Simulation summary

InAlSb2 (P-4m2) by revTPSS -> calculated max. energy gap near E_F 0.685 eV, calculated HOMO-LUMO energy gap ΔE_HL 0.685 eV
cubic MgO2 (Pa-3), point defect Br_{O}, 1 in every 32 substituted by DFT-HSE06 -> calculated max. energy gap near E_F 3.181 eV, calculated HOMO-LUMO energy gap ΔE_HL 3.181 eV, total magnetization of the cell 1 Bohr magnetons, maximum site-projected spin moment 0.595 Bohr magnetons [experimental value: MgO2 (Pa-3): optical gap 4.41 eV (nanostructure, UV-Vis absorption)]
orthorhombic ordered GaP0.75As0.25 (P2221), point defect Ge_{As}, 1 in every 4 substituted by DFT (LDA) -> calculated max. energy gap near E_F 1.007 eV, calculated HOMO-LUMO energy gap ΔE_HL 0.000 eV [experimental value: GaP0.75As0.25 (alloy, F-43m): band gap 2.12 eV (300 K, indirect, single-crystal epitaxial film, optical measurement)]
monoclinic ordered In0.375Ga0.625N (Cm), neutral point defect Vac_{N} (site 4 of 6), calculated in a cell of 32 atoms by DFT-HSE06 -> calculated max. energy gap near E_F 2.426 eV, calculated HOMO-LUMO energy gap ΔE_HL 0.000 eV
orthorhombic Cs2PdSeTe (Imm2) by r2SCANh -> calculated max. energy gap near E_F 1.694 eV, calculated HOMO-LUMO energy gap ΔE_HL 1.694 eV
monoclinic BaLa2SnO6 (P21/c), point defect Pb_{Sn}, 1 in every 4 substituted by DFT-PBEsol -> calculated max. energy gap near E_F 2.592 eV, calculated HOMO-LUMO energy gap ΔE_HL 2.592 eV
TiC2O6 (P21/c) by DFT-HSE06 -> calculated max. energy gap near E_F 3.474 eV, calculated HOMO-LUMO energy gap ΔE_HL 3.474 eV
tetragonal Ba3SiO5 (I4/mcm), point defect Ge_{O} (next to 6 Ba), 1 in every 20 substituted by DFT-PBEsol -> calculated max. energy gap near E_F 1.521 eV, calculated HOMO-LUMO energy gap ΔE_HL 0.000 eV
In5GaAs4Sb2 (Pmm2), Al substituting for In (site 1 of 5), 1 in 10 by r2SCAN0+SOC -> calculated max. energy gap near E_F 0.977 eV, calculated HOMO-LUMO energy gap ΔE_HL 0.977 eV
triclinic Li3IrO4 (P-1), neutral point defect Vac_{O} (next to 2 Ir and 4 Li), calculated in a cell of 32 atoms by M06-SX (remark: doubtful) -> calculated max. energy gap near E_F 1.693 eV
C-type Sc2O3, point defect Y_{Sc} (site 2 of 2), 1 in every 16 substituted by DFT-r2SCAN -> calculated max. energy gap near E_F 4.476 eV, calculated HOMO-LUMO energy gap ΔE_HL 4.476 eV [experimental value: undoped Sc2O3 (Ia-3): band gap 6.3 eV]
triclinic Ca5H5BrCl9 (P1), pair in the middle configuration by DFT-HSE06 -> calculated max. energy gap near E_F 7.030 eV, calculated HOMO-LUMO energy gap ΔE_HL 7.030 eV